Calculated properties

Task: estimate the PBEsol+D3(BJ) result for ordered W0.5Mo0.5Se2 (P-6m2).
Answer: ΔEf -0.65 eV per atom

Task: estimate the PBEsol result for Ge3HfO8 (Immm) (ε_[010] = -1.5%, uniaxial).
Answer: direction-averaged hole mass mh (harmonic mean) 1.507 m0, strain energy 2.677 meV atom⁻¹ and uniaxial stress (+ tensile, − compressive) -5.247 GPa

Q: What does WC give for bcc Pt (remark: doubtful: it includes the strain energy of another functional's geometry)?
A: The total energy relative to the hexagonal close-packed (A3) phase is 63.72 meV atom⁻¹.

Task: estimate the PBE result for ScAlBi2 (R3m) (constrained to the ScAlSb2 lattice).
Answer: ⟨dNN⟩ 2.737 Å and ⟨d⟩ from the Bi site to its 4 NNs 2.781 Å

Q: What does SevenNet-l3i5 (machine-learned potential) give for NiZrO3 (R3c)?
A: The lowest zone-centre optic mode frequency (negative when imaginary) is 145.8 cm⁻¹.

Q: What does PBE+D3(BJ) give for Sn3TiS4Se4 (P3m1) (remark: doubtful: differences from other cells or methods may come from unequal k-meshes, smearings or other settings)?
A: The lowest zone-centre optic mode frequency (negative when imaginary) is 18.58 cm⁻¹.

Task: estimate the PET-OMat-S (machine-learned potential) result for Mg2MnSe3 (C2/m) (+1% biaxial strain parallel to (100)).
Answer: strain energy 1.610 meV atom⁻¹ and mean biaxial stress (tension positive) 1.247 GPa

Task: estimate the LDA result for TiPt2NiSi4 (Pm).
Answer: average DOS within approximately ±0.2 eV of the Fermi level 0.581 states/eV per atom

Task: estimate the SCAN result for LiMnPO4 (I-4) (remark: doubtful: it includes the strain energy of another functional's geometry).
Answer: relative total energy (Pnma phase taken as zero) 34.36 meV atom⁻¹

Q: What does LDA give for MnBr2 (C2/m) (remark: doubtful)?
A: The effective mass of electrons is 1.96 m0.

Task: estimate the vdW-DF-cx result for B20 CoSi (P2_13).
Answer: calculated band gap 0.00 eV

Q: What does r²SCAN give for ZrCd3 (I4/mmm)?
A: The ρ_calc is 8.439 g cm⁻³, the ⟨dNN⟩ is 3.032 Å, the lattice constant a is 4.500 Å, the c-axis lattice parameter is 16.65 Å and the ⟨d⟩ from the Cd site to its 12 NNs is 3.105 Å.

Q: What does LDA give for Fe2Pt3PdNi2 (Pmm2)?
A: The net magnetization is 1.12 μB per atom.

Q: What does r²SCAN give for HfWTi2O8 (Imm2) (ε_[010] = -0.8%, uniaxial)?
A: The calculated band gap is 0.00 eV.

Task: estimate the MACE-MPA-0 (machine-learned potential) result for ordered Ge2.5Si0.5N4 (R-3m) (remark: without LO-TO splitting).
Answer: maximum zone-center phonon frequency (no LO-TO splitting) 804 cm⁻¹

Q: What does LDA give for β-Zn2V2O7 (C2/m)?
A: The calculated min. direct gap is 2.030 eV.

Q: What does PET-OMAD-S (machine-learned potential) give for HfZrMo4N6 (P312) (-1% biaxial strain parallel to (0001))?
A: The average volume per atom is 10.3 Å³ per atom.

Q: What does PBE give for TaMn2Al (Fm-3m)?
A: The net magnetization is 0.50 μB per atom.

Q: What does PBEsol give for SrPbO2 (R-3m) (pressure: 4 GPa)?
A: The bulk modulus B is 118 GPa.

Experimentally, Cu3SbS3 (I-43m) has a volume of 19.51 Å³/atom (diffraction).
Q: What does PBEsol give for Cu3SbS3 (R3c)?
A: The average volume per atom is 18.0 Å³ per atom.

In experiments on MnO2 (pyrolusite, P42/mnm) at ambient pressure, the density is 5.026 g/cm³ (specific gravity).
Task: estimate the r²SCAN result for MnO2 (P4_2nm) (pressure: 4 GPa).
Answer: lattice constant a 4.364 Å, c-axis lattice parameter 2.847 Å, ρ_calc 5.325 g cm⁻³, ⟨dNN⟩ 1.854 Å, d_min(Mn–first shell) 1.854 Å and largest Mn–ligand distance in the first coordination shell 1.882 Å

Experiment gives SiO2 (P3221) a shear modulus of 45 GPa (quartz, isotropic polycrystalline average) and a Young's modulus of 76 GPa (quartz, single crystal, whisker, along whisker axis).
Q: What does MACE-MPA-0 (machine-learned potential) give for alpha-quartz SiO2 (P3221)?
A: The Voigt–Reuss–Hill shear modulus is 42.43 GPa, the E_Hill is 90.78 GPa and the relative total energy (C2221 phase taken as zero) is 8.12 meV atom⁻¹.

Q: What does LDA give for Mg3As2 (Pn-3m) (+0.8% biaxial strain in the (001) plane)?
A: The lowest zone-centre optic mode frequency (negative when imaginary) is -59.30 cm⁻¹.

Task: estimate the LDA result for MgFeO2 (Pmmm) (+0.5% biaxial strain parallel to (001)).
Answer: net magnetization 0.00 μB per atom

Q: What does LDA give for InGaAlAs3 (Cm)?
A: The direction-averaged hole mass mh (harmonic mean) is 0.097 m0.

Q: What does r²SCAN give for YSc2InN4 (R3m)?
A: The effective mass of electrons is 0.44 m0.

Q: What does PBE give for V6GaSi (Pm-3) (+3% biaxial strain in the (001) plane)?
A: The calculated band gap is 0.00 eV.

Task: estimate the r²SCAN result for a free-standing 2D crystal of ZrNBr.
Answer: electron affinity χ 4.57 eV

Task: estimate the PBEsol result for HfZrSn2O8 (I-4).
Answer: ρ_calc 7.792 g cm⁻³, ⟨dNN⟩ 2.014 Å, lattice constant a 5.071 Å, c-axis lattice parameter 10.53 Å and ⟨d⟩ from the Sn site to its 4 NNs 1.991 Å

Q: What does rev-vdW-DF2 give for PbSiCSn (R3m) (constrained to the GeSiCSn lattice)?
A: The average DOS within approximately ±0.2 eV of the Fermi level is 0.333 states/eV per atom and the average Fermi velocity is 9.263 10⁵ m/s.

Task: estimate the r2SCAN+D3(BJ)-ATM result for TaZrCN (P3m1) (-1.2% uniaxial strain along [1-100]).
Answer: average volume per atom 11.8 Å³ per atom

Task: estimate the PBE+D3(BJ) result for WTi2ReS8 (P-6m2).
Answer: lattice constant a 3.233 Å, c-axis lattice parameter 23.40 Å, ρ_calc 5.662 g cm⁻³ and ⟨dNN⟩ 2.407 Å